Calculated properties

| formula | symmetry | case | observed | functional | result |
|---|---|---|---|---|---|
| NaHfS2 | P63/mmc | (10-11) surface | - | r²SCAN | surface energy γ 0.65 J/m2 |
| cubic strontium titanate(110) surface | - | - | SrTiO3 (cubic perovskite, Pm-3m): ionisation energy = 7.5 eV ((001) face, photoelectron spectroscopy) | r²SCAN | IP 6.28 eV |
| Li2CoO3 | C2/m | - | - | r2SCAN+U | net spin moment 0.00 μB/atom |
| CsAlTe2 | I-42d | - | - | G0W0@r2SCAN (with r2SCAN's spin-orbit coupling added) | computed minimum direct band gap (G0W0+SOC) 3.44 eV; computed G₀W₀+SOC gap difference E<sub>g</sub>(direct) − E<sub>g</sub>(fundamental) 0.00 eV |